Benchmark for InVO2(SeO3)2 (Pm)

Volume: calculated: DFT (r2SCAN) 14.06 Å³/atom; r2SCAN+rVV10 13.6 Å³/atom | measured: 13.89 Å³/atom (200 K, diffraction)
Density: calculated: r2SCAN+rVV10 4.6 g/cm³; DFT (r2SCAN) 4.45 g/cm³ | measured: 4.498 g/cm³ (calculated from cell, X-ray diffraction)